DFT results

Rb2K2SeS in Pmn2_1, orthorhombic, +1% biaxial strain in the (010) plane
functional: DFT (r2SCAN)
longest K bond length in the first coordination shell: 3.307 Å
out-of-plane strain normal to (010): -0.891 %

chalcopyrite silver aluminum selenide in I-42d, tetragonal
functional: DSH
calculated E_gap: 2.9 eV
measured: band gap 2.55 eV

Zr4C3P in Pm-3m, cubic
functional: DFT (r2SCAN)
compression modulus: 199 GPa

Ta3Cr5 intermetallic in P4/mmm, tetragonal
functional: hybrid DFT (HSE06)
atomic volume: 14 Å3/atom